First-principles data

Within r2SCAN shifted to the HSE06 gap, Ca₂(BO₃)Cl (space group P2₁/c) is found to have a refractive index at long wavelengths of 1.69, an electronic permittivity of 2.87, a refractive index at 589 nm of 1.71, a birefringence at long wavelengths of 0.042, a birefringence at 589 nm of 0.044 and a Abbe number of 57.

Within DFT-r2SCAN, Co₂GeS₄ (space group Fd3̄m) is found to have a field gradient Vzz (Co) of -1.15 ×10²¹ V/m², a field gradient's asymmetry (Co) of 0.00, a quadrupole coupling size (Co) of 11.7 MHz, a highest NQR line (Co) of 2.50 MHz, a field gradient Vzz (Ge) of 0.00 ×10²¹ V/m² and a field gradient Vzz (S) of 12.3 ×10²¹ V/m².

Within DFT-HSE06, Ga₂V₄O₉ (space group C2/c) is found to have a sizes of the largest moments within atomic spheres (V) of 1.52 μB.

C₆H₁₀NO₅P (space group P1̄) was studied in r2SCAN+rVV10, where its energy above hull equals 145 meV/atom, its cohesive energy equals 4.71 eV/atom and its density equals 1.74 g/cm³.

Within DFT-r2SCAN, Mg₆PtCu₅ (space group Cmmm) is found to have a reflectance (450 nm) of 75 %, a reflectance (550 nm) of 78 %, a reflectance (633 nm) of 78 % and a reflectance (650 nm) of 77 %.

Ba6Nd2Ti4O17 (space group P63/mmc) was studied in DFT-r2SCAN (remark: 4f levels left out), where its calculated least direct gap equals 3.26 eV.

tin thiohypodiphosphate (Sn₂P₂S₆) (space group C2/m) was studied in r2SCAN+rVV10, where its electron density of states mass equals 0.77 m_e, its effective density of conduction states at 300 K equals 1.7e+19 per cm³, its distance to the next conduction band equals 0.84 eV, its hole mass equals 0.66 m_e, its hole density of states mass equals 1.5 m_e and its effective density of valence states at 300 K equals 4.4e+19 per cm³.

Within r2SCAN+rVV10, C₁₀H₈Cl₂CuN₂ (space group C2/c) is found to have an electron mass (along b) of 8.2 m_e and an electron mass (at 31° from [101]) of 10 m_e.

Within DFT-r2SCAN, Sc3Cu4Zn2 (space group C2/m) is found to have a volume of 16.1 Å³/atom.

Within DFT-r2SCAN, CsSc(SO4)2 (space group P-3m1) is found to have a calculated band gap of 4.78 eV.

Within r2SCAN+rVV10, Ba₃Ir (space group P6₃/mcm) is found to have a bulk modulus of 9 GPa.

La₅Zr₂S₁₂ (space group C2/m) was studied in r2SCAN+rVV10, where its plasma frequency equals 1.12 eV, its rms Fermi velocity equals 1.28 ×10⁵ m/s, its resistivity times mean free path equals 59.7 ×10⁻¹⁶ Ω m², its lowest plasma frequency equals 0.56 eV, its highest plasma frequency equals 1.63 eV and its resistivity times mean free path along best axis equals 33.4 ×10⁻¹⁶ Ω m².

Within r2SCAN+rVV10 shifted to the HSE06 gap, K2DySbTe4 (space group P2/m) is found to have a refractive index at long wavelengths of 3.01, an electronic permittivity of 9.05, a refractive index at 589 nm of 3.98, a birefringence at long wavelengths of 0.400, a birefringence at 589 nm of 1.207 and an onset of direct absorption at 1 per μm of 1.93 eV.

Within r2SCAN+U, Ba₃Fe₂ScO₉ (space group P3̄m1) is found to have a nearest neighbours (Fe–O) of 1.90 Å, a nearest neighbours (Sc–O) of 2.10 Å and a nearest neighbours (Ba–O) of 2.80 Å.

Mn₃Pt₁₂Au (space group P4/mmm) was studied in DFT-r2SCAN, where its states at Fermi level with spin-orbit coupling equals 0.79 per eV per atom.

Within r2SCAN+rVV10, Te (space group C2/m) is found to have a states at the Fermi level of 0.16 per eV per atom.

Y₃RhCu₂ (space group P4/mmm) was studied in DFT-r2SCAN, where its interband ε2 (3 eV) equals 7.8 and its interband ε2 (5 eV) equals 9.6.

NaZn₂GaO₄ (space group I4̄2m) was studied in DFT-r2SCAN, where its calculated band gap equals 2.12 eV.

mercury(II) cyanamide (HgCN₂) (space group P2₁/c) was studied in r2SCAN+rVV10, where its electron density of states mass equals 2.8 m_e, its effective density of conduction states at 300 K equals 1.2e+20 per cm³, its distance to the next conduction band equals 0.00 eV, its hole mass equals 1.2 m_e, its hole density of states mass equals 2.1 m_e and its effective density of valence states at 300 K equals 7.8e+19 per cm³.

Within DFT-r2SCAN, Lu₂Co₂Pb (space group Cmmm) is found to have a mean Bader charge (Lu) of 1.54 e, a mean Bader charge (Co) of -0.98 e and a mean Bader charge (Pb) of -1.12 e.

La₅SiTe₄ (space group I4/m) was studied in r2SCAN+rVV10, where its field gradient Vzz (Si) equals 1.77 ×10²¹ V/m², its field gradient's asymmetry (Si) equals 0.00, its field gradient Vzz (Te) equals 3.46 ×10²¹ V/m² and its field gradient's asymmetry (Te) equals 0.09.

Mg₆Pt₅Cu (space group P2/m) was studied in DFT-r2SCAN, where its mean Bader basin volume (Mg) equals 5.2 Å³, its mean Bader basin volume (Pt) equals 27.1 Å³ and its mean Bader basin volume (Cu) equals 18.3 Å³.

Within r2SCAN+rVV10, K3Y2US6 (space group C2/m) is found to have an other spins edge below the valence band top of 2.61 eV and an other spins edge above the conduction band bottom of 0.17 eV.

MgNi₄P₂ (space group P4₂/mnm) was studied in DFT-r2SCAN, where its volume equals 12.0 Å³/atom.

Within r2SCAN+U, CsU(AsO₄)₂ (space group P3̄m1) is found to have an energy above hull of 20 meV/atom and a density of 4.39 g/cm³.

Within DFT-r2SCAN, YZrGa4 (space group I-4m2) is found to have a mean Bader basin volume (Y) of 16.2 Å³, a mean Bader basin volume (Zr) of 17.3 Å³ and a mean Bader basin volume (Ga) of 20.6 Å³.

Within DFT-r2SCAN, SrIrGaSn (space group R3m) is found to have a plasma frequency of 4.59 eV, a rms Fermi velocity of 5.61 ×10⁵ m/s, a resistivity times mean free path of 14.0 ×10⁻¹⁶ Ω m², a lowest plasma frequency of 3.53 eV, a highest plasma frequency of 5.04 eV and a resistivity times mean free path along best axis of 12.3 ×10⁻¹⁶ Ω m².

Within DFT-r2SCAN, MnPtGa (space group P6̄2m) is found to have a magnetisation of 1.04 T and a spin polarisation at Fermi level of -17 %. Experiment gives MnPtGa (Ni2In type, P63/mmc) a saturation moment per atom of 1.05 μB (powder, magnetometry).

C4H4BrCuO4PS (space group P21/c) was studied in r2SCAN+rVV10, where its mean Bader charge (Br) equals -0.09 e.

Na2PbNpCl8 (space group P2/m) was studied in r2SCAN+rVV10, where its electron density of states mass equals 18 m_e, its effective density of conduction states at 300 K equals 1.9e+21 per cm³, its distance to the next conduction band of its spin equals 0.00 eV, its distance to the conduction bottom of the other spin equals 0.73 eV, its hole mass equals 0.95 m_e and its hole density of states mass equals 3.7 m_e.

Within DFT-r2SCAN, NaGd₂TaO₆ (space group P2₁/c) is found to have a formation energy of -3.31 eV/atom.

Within DFT-r2SCAN, V₁₂WAl₃ (space group Pmmm) is found to have an electrons per atom (filled shells, V 3d) of 4.0, a band centre from the Fermi level (filled shells, V 3d) of -1.44 eV, an electrons per atom (filled shells, W 5d) of 5.1, a band centre from the Fermi level (filled shells, W 5d) of -2.31 eV, an electrons per atom (filled shells, Al 3p) of 2.6 and a band centre from the Fermi level (filled shells, Al 3p) of -2.61 eV.